Computed values

r²SCAN+SOC predicts that WMoRu3Ir3 (space group Amm2) has a volume of 14 Å³/atom.
mBEEF predicts that K4SeTe (space group R-3m, rhombohedral) (remark: doubtful) has a hole mass (harmonic mean over directions) of 2.594 m_e.
r²SCAN gives Sc2HfInC (space group P4/mmm, tetragonal) (+1% [110] uniaxial strain) (remark: without LO-TO splitting) a highest zone-center phonon of 538 cm-1.
optB88-vdW gives PdNiCuGa (space group I-4m2, tetragonal) a density of states within about 0.2 eV of the Fermi level of 0.298 states/eV per atom and a mean Fermi velocity of 8.020 10⁵ m/s.
PET-MAD-S 1.6 (machine-learned potential) predicts that Ta2Nb2CN (space group P3m1, trigonal) (biaxial ε_∥ = -2%, (0001) plane) has a volume of 13 Å³/atom.
PBEsol gives V3Nb (space group P4/mmm, tetragonal) (at the lattice parameters of V3W) a resistivity from phonons at 300 K (in the basal plane) of 29.82 μΩ cm, a resistivity from phonons at 300 K (along c) of 28.06 μΩ cm, an electron-phonon coupling constant λ of 1.626 and an electrons' mean free path at 300 K of 1.504 nm.
vdW-DF-cx predicts that CoNiCuSn2 (space group P3m1, trigonal) (biaxial ε_∥ = +2%, (11-20) plane) has a density of states within about 0.2 eV of the Fermi level of 0.620 states/eV per atom, an energy relative to the unstrained cell of 8.315 meV/atom and a mean in-plane stress, positive in tension of 3.929 GPa.
LDA gives chalcopyrite cadmium tin arsenide (space group I-42d, tetragonal) a lowest optical phonon at the zone centre (negative if imaginary) of 41.74 cm⁻¹.
r²SCAN predicts that Au4In7Sn (space group P-43m, cubic) (remark: without LO-TO splitting) has a highest zone-center phonon of 146 cm-1.
PET-OMAD-S (machine-learned potential) gives HgZn5S4Te2 (space group R3) (+3% shear strain between [11-20] and [0001]) a lowest optical phonon at the zone centre (negative if imaginary) of 40.80 cm⁻¹.
r²SCAN+rVV10 predicts that Ti2WNi (space group P4/mmm) has a volume of 15 Å³/atom.
r²SCAN gives Li2In2S3Se (space group C2, monoclinic) a mean electronic relative permittivity of 4.806 and a long-wavelength refractive index (mean over directions) of 2.192.
PBEsol predicts that TaW5 (space group P-3m1, trigonal) has a theoretical band gap of 0.0 eV.
PET-MAD-S 1.6+D3(BJ) (machine-learned potential) predicts that GePbN2O (space group Cm, monoclinic) has a lowest optical phonon at the zone centre (negative if imaginary) of 90.94 cm⁻¹.
r²SCAN+D3(BJ) predicts that HfSSe (space group P3m1, trigonal) (at a pressure of 1.5 GPa) has a lattice constant a of 3.666 Å, a lattice constant c of 17.62 Å, a density of 7.034 g/cm³, a mean distance to the nearest neighbour of 2.587 Å, a shortest distance from S to its first shell of neighbours of 2.531 Å and a longest distance from S to its first shell of neighbours of 2.545 Å.
r²SCAN gives Na2CdSnS4 (space group I-4, tetragonal) a lattice constant a of 6.446 Å, a lattice constant c of 10.29 Å, a density of 3.149 g/cm³, a mean distance to the nearest neighbour of 2.514 Å, a shortest distance from Na to its first shell of neighbours of 2.729 Å and a longest distance from Na to its first shell of neighbours of 2.829 Å.
PET-OMAD-S+D3(BJ) (machine-learned potential) gives In2P2S2Te5Se (space group P1, triclinic) a volume of 28 Å³/atom.
N12 gives MgGeN2 (space group R-3m) (-1.5% biaxial strain in the (10-10) plane) a theoretical band gap of 2.7 eV. As measured, MgGeN2 (Pna21) has a band gap of 4.28 eV (film, optical transmittance).
r²SCAN+SOC gives Lu4Ir2AgAuC2 (space group I4/mmm, tetragonal) a density of states within about 0.2 eV of the Fermi level of 0.247 states/eV per atom.
HSE06 gives Au2PdSn (space group I-4m2, tetragonal) (remark: doubtful: it includes the strain energy of another functional's geometry) a formation energy of -0.3 eV/atom.
PET-OMAD-S (machine-learned potential) predicts that Cd2Zn2S3Te (space group P3m1, trigonal) (remark: without LO-TO splitting) has a highest zone-center phonon of 320 cm-1.
AK13 gives Ag2Tl2S3Se (space group C2, monoclinic) a theoretical band gap of 0.2 eV.
r²SCAN gives Ti2Pd3 (space group C2/m) a density of states within about 0.2 eV of the Fermi level of 0.927 states/eV per atom.
r²SCAN+SOC gives Zr2TaC2 (space group C2/c, monoclinic) a volume of 15 Å³/atom.